crystal; symmetry; case; theory; remark; maximum zone-center phonon frequency (no LO-TO splitting) [cm⁻¹]; lab value
Cs2SeF2Cl4; I4/mmm; -; DFT (LDA); without LO-TO splitting; 446; -
NaAlP2Se3S3; P1; -; rVV10; without LO-TO splitting; 506; -
tetragonal Zr₂AgZn; P4/mmm, #123; -; DFT-r2SCAN; without LO-TO splitting; 183; -
tetragonal ScGaAlN₃; I4mm, #107; -; PET-MAD-S 1.6+D3(BJ) (machine-learned potential); without LO-TO splitting; 753; -
spinel ZnGa₂O₄; -; -; DFT-r2SCAN; without LO-TO splitting; 709; highest zone-centre phonon 714 cm⁻¹ (Raman)
monoclinic Ba₄FeCuO₆; C2/m, #12; -; DFT-PBEsol; without LO-TO splitting; 612; -
trigonal ordered HgS₀.₈₇₅Se₀.₁₂₅; P3m1, #156; -; DFT-r2SCAN; without LO-TO splitting; 281; -
L12 Ni₃Si; -; -; GFN1-xTB (tight binding); without LO-TO splitting; 159; -
orthorhombic KCuSe; Cmcm, #63; fixed KCuS cell; DFT-PBEsol; without LO-TO splitting; 344; -
TiAgAl3; P3m1; -; EAM (force field); without LO-TO splitting; 272; -
CdHgZn2Se4; P-42m; on the lattice of CdHgZn2S4; SOGGA; without LO-TO splitting; 277; -
hexagonal ScPtGa; P6̄2m, #189; -; PET-MAD-S 1.6 (machine-learned potential); without LO-TO splitting; 253; -
trigonal LuAl₂Si₂; P3̄m1, #164; under biaxial strain of +1.6% in the (0001) plane; DFT-PBEsol; without LO-TO splitting; 366; -
orthorhombic RhPtAl₂; Cmmm, #65; fixed RhNiAl₂ cell; HSE03; "doubtful: it relaxed to a cell whose proportions differ from the given one's by over 8%; without LO-TO splitting"; 392; -
monoclinic In₂AlGaTe₄; C2, #5; -; DFT-PBEsol; without LO-TO splitting; 305; -
monoclinic Cu₂NiSiO₄; P2/m, #10; -0.8% axial strain in the [001] direction; DFT-PBEsol; without LO-TO splitting; 779; -
Pd5Ge; C2/m; on the lattice of Cu5Ge; DFT-PBEsol; without LO-TO splitting; 348; -
tetragonal perovskite SrHfO₃; -; under biaxial strain of +1% in the (001) plane; DFT-PBEsol; without LO-TO splitting; 812; -
B2 TiRu; Pm-3m; +2.25% shear strain between [001] and [110]; PET-OMAD-S (machine-learned potential); without LO-TO splitting; 221; -
monoclinic AlGa₃NAs₃; Pm, #6; -; DFT-r2SCAN; without LO-TO splitting; 635; -
tetragonal BaAg₂Sn₂; I4/mmm, #139; -; HISS; without LO-TO splitting; 163; -
rhombohedral Zr₂VAl₃; R3̄m, #166; -; DFT-r2SCAN; without LO-TO splitting; 461; -
Au2ZnSiS2Se2; C2; -; DFT-r2SCAN; without LO-TO splitting; 456; -
orthorhombic InTaO₄; Cmmm, #65; -; DFT-PBEsol; without LO-TO splitting; 792; InTaO4 (P2/c): highest zone-centre phonon 829 cm⁻¹ (powder, Raman scattering)